r2SCAN run on Ge4SeS3 (Cm) finished: calculated widest gap near the Fermi level = 0.450 eV, calculated gap between filled and empty levels = 0.450 eV
GFN1-xTB (tight binding) run on NbWMo2S8 (P1, #1) finished: density of states within about 0.4 eV of the Fermi level = 0.316 states/eV per atom
LDA run on rutile VO2 (P42/mnm) finished: density of states within about 0.2 eV of the Fermi level = 0.646 states/eV per atom, spin polarisation near the Fermi level = 58.84 %, largest spin moment on one atom = 0.862 μB
MACE-MPA-0 (machine-learned potential) run on Ni2Al5(11-20) surface (R-3m, #166), film thickness 5.6 Å finished: surface energy = 1.2 J/m2
PBE0@PBE run on WMoSeTe3 (Pm, #6), isolated sheet, 1-layer slab finished: calculated smallest direct gap = 2.293 eV
PET-OMAD-S (machine-learned potential) run on LaH3 (Fm-3m) finished: volume = 10 Å³/atom
RPBE run on 6R-CaSi2, point defect Ga_{Si} (site 1 of 2), substituted fraction x = 1/16 (remark: doubtful: it includes the strain energy of another functional's geometry) finished: substitution energy = -0.1 eV
WC run on TiC, (001) thin film, roughly 9 Å in thickness, outermost Ti sites occupied by Zr finished: density of states within about 0.2 eV of the Fermi level = 0.210 states/eV per atom
PBE run on Mg4GeSiO8 (P3m1), neutral O interstitial, 28-atom cell, from the pure elements finished: defect formation energy = 1.9 eV
r2SCAN run on SnSiO4(100) surface (P-421m, #113), film thickness 6.8 Å finished: ionization energy = 8.0 eV
LDA run on TiPBr (P3m1, #156), point defect V_{Ti}×, 27-atom cell, μi = μi(pure element) (remark: doubtful: it includes the strain energy of another functional's geometry) finished: defect formation energy = 3.9 eV
PET-OMat-S (machine-learned potential) run on TiSn3S4Se4 (R3m) finished: volume = 25 Å³/atom
PET-OMat-S (machine-learned potential) run on TiIrSi2(100) surface (Pmn21, #31), film thickness 3.9 Å finished: surface energy = 1.4 J/m2
PBE+D3(BJ) run on Mg2AsI (R3m), (11-20) surface, 6.6 Å film finished: calculated band gap = 1.5 eV
PBE run on TiVO4(100) surface (I-4m2, #119), film thickness 3.8 Å finished: work function = 4.8 eV
PBEsol run on WSiC2 (P63mc, #186), point defect V_{W}×, 32 atoms per supercell finished: density of states within about 0.4 eV of the Fermi level = 0.352 states/eV per atom
PET-OMAD-S (machine-learned potential) run on GeBiTe2 (R-3m, #166) finished: bulk modulus = 52 GPa
PBE run on SrPbMgMoO6 (I-4, #82) (remark: doubtful: the cell and its end members may not have kept one structure) finished: energy of mixing from Sr2MgMoO6 and Pb2MgMoO6 in the I4/m structure = -1.569 meV/atom
PBE run on Mg2CdPAs (P3m1, #156), point defect Cu_{Cd}, substituted fraction x = 1/6 finished: substitution energy = 0.2 eV
PBEsol run on C11b Hf2Cu, point defect Hf_{Cu}×, (001)-oriented, in-plane biaxial strain of -0.8%, supercell size 27 atoms finished: density of states within about 0.4 eV of the Fermi level = 0.784 states/eV per atom
PBE run on MgGeTiSnO6 (R3, #146) finished: volume = 12 Å³/atom
LDA run on PbF4 (I4/mmm, #139), isolated sheet, 3-layer-thick film (remark: doubtful) finished: hole mass (harmonic mean over directions) = 5.620 m_e
PET-OMat-S (machine-learned potential) run on tetragonal GeS2 (I-42d, #122) finished: volume = 26 Å³/atom; vs experiment: volume = 22.88 Å³/atom (diffraction)
revPBE run on half-Heusler NbRuSb(110) surface, film thickness 6.6 Å (remark: doubtful: it includes the strain energy of another functional's geometry) finished: surface energy = 1.7 J/m2
LAK run on Sc2O3 (R-3c, #167), point defect Sn_{Sc}, x_Sn = 25% finished: net spin moment of the cell = 1 μB, largest spin moment on one atom = 0.349 μB
PBEsol run on In3Ga2P3As2 (Cm, #8), point defect P_{As}× (site 1 of 2), 30-atom cell, μi = μi(pure element) (remark: doubtful: it includes the strain energy of another functional's geometry) finished: defect formation energy = 0.0 eV
LDA run on TiNiGe2 (Pmn21, #31) finished: density of states within about 0.2 eV of the Fermi level = 0.470 states/eV per atom
MACE-MPA-0 (machine-learned potential) run on Zn2InAl3O8 (Cm), Li substituting for Zn (site 2 of 2), 1 in 4 finished: substitution energy = 0.0 eV
PBE run on fcc Co(110) surface, film thickness 12.2 Å (remark: doubtful) finished: work function = 4.5 eV; vs experiment: Co (fcc, Fm-3m): work function = 5 eV
PBE run on SrCd2P2, (0001) thin film, ≈15-Å-thick layer with the outermost Cd substituted by Zn, indices in the ordered crystal's lattice basis finished: mean distance to the nearest neighbour = 2.711 Å, height between the outermost atoms = 11.95 Å, distance from a replaced site to the nearest atom of the rest of the film = 2.551 Å
HSE06 run on rhombohedral Ca3SiO5 (R3m) finished: calculated widest gap near the Fermi level = 4.821 eV, calculated gap between filled and empty levels = 4.821 eV
PBE+D3(BJ) run on Bi4Se5Te (C2/m, #12), isolated sheet, 1-layer slab finished: cleavage energy = 0.4 J/m2